Simulation summary

PBEsol run on YTiGe (yttrium titanium germanide) (I4/mmm) finished: near-Fermi-level density of states (DOS, window half-width ≈ 0.2 eV) = 1.143 states/eV per atom, spin polarisation near the Fermi level = -16.04 %, maximum spin magnetic moment on a single atom = 0.648 μ_B
PET-OMat-S (machine-learned potential) run on A-type La2O3 finished: V/N = 16.6 Å^3/atom [experiment: La2O3 (Ia-3): volume 18.62 Å³/atom (diffraction)]
r2SCAN run on CsSn2Br5 (I4/mcm), -3% uniaxial strain along [110] finished: V/N = 35.3 Å^3/atom [experiment: unstrained CsSn2Br5 (I4/mcm): volume 34.36 Å³/atom (diffraction)]
MVS run on SrSc2S4 (strontium scandium sulfide) (I422) finished: computed minimum vertical band gap = 2.351 eV
mBEEF run on Fe13Ge3 (iron germanide) (Pm-3m) finished: magnetic moment per atom = 2.06 μB/atom
GW (G₀W₀@r²SCAN) run on Sc2O3 (Pbca) finished: computed electronic band gap = 6.24 eV [experiment: Sc2O3 (Ia-3): band gap 5.7 eV]
LDA run on fcc Pt finished: C44 = 89.67 GPa, Poisson's ratio (Hill) = 0.388, aggregate compressional wave velocity V_P = 4.256 km s⁻¹, polycrystalline shear wave velocity = 1.822 km s⁻¹, Debye temperature from elastic constants = 250.1 K [experiment: C44 76.5 GPa (single crystal, 300 K), Poisson's ratio 0.38 (polycrystal, 295 K), longitudinal speed of sound 3.96 km/s (polycrystal, 293 K), transverse speed of sound 1.67 km/s (polycrystal, 293 K), Debye temperature 234 K (fcc, bulk value)]
GFN1-xTB (tight binding) run on GaAl2P3 (gallium aluminum phosphide) (P3m1), under uniaxial strain of -0.8% in the [0001] direction (remark: without LO-TO splitting) finished: maximum zone-center phonon frequency (no LO-TO splitting) = 398 cm⁻¹
HSE06 run on L12 TiPd3, biaxially strained by -2.4% in the (111) plane (remark: doubtful: the average over energy may be far from the value at the Fermi level itself, and can even change the other way) finished: near-Fermi-level density of states (DOS, window half-width ≈ 0.2 eV) = 0.280 states/eV per atom, mean Fermi speed = 3.323 10⁵ m/s
rVV10 run on C18H14O2Se2 (P-1), biaxially strained by +1.5% in the (001) plane finished: directional harmonic mean hole mass ⟨1/m_h*⟩⁻¹ = 1.269 m_e, ΔE vs. the undeformed cell = 0.274 meV/atom, mean biaxial stress (tension positive) = 0.254 GPa
OFR2 run on BaZrN2 (barium zirconium nitride) (I-42d) (remark: doubtful) finished: electron effective mass m* = 0.88 m_e
MACE-MPA-0 (machine-learned potential) run on BaBi2Sc2O7 (barium bismuth scandium oxide) (R32) finished: min. optical phonon freq. at Γ (imag. as negative) = -57.38 cm⁻¹
GAM run on ZrFeCo4 intermetallic (F-43m) finished: magnetic moment per atom = 1.45 μB/atom
r2SCAN run on MnAgGa2Te4 (manganese silver gallium telluride) (I-42m) finished: V/N = 31.4 Å^3/atom
PBEsol run on Ru2Ni9As (ruthenium nickel arsenide) (P4/mmm) finished: V/N = 11.1 Å^3/atom
rev-vdW-DF2 run on WMo2S2Se4 (Cm), biaxially strained by -3.6% in the (001) plane finished: computed minimum vertical band gap = 1.224 eV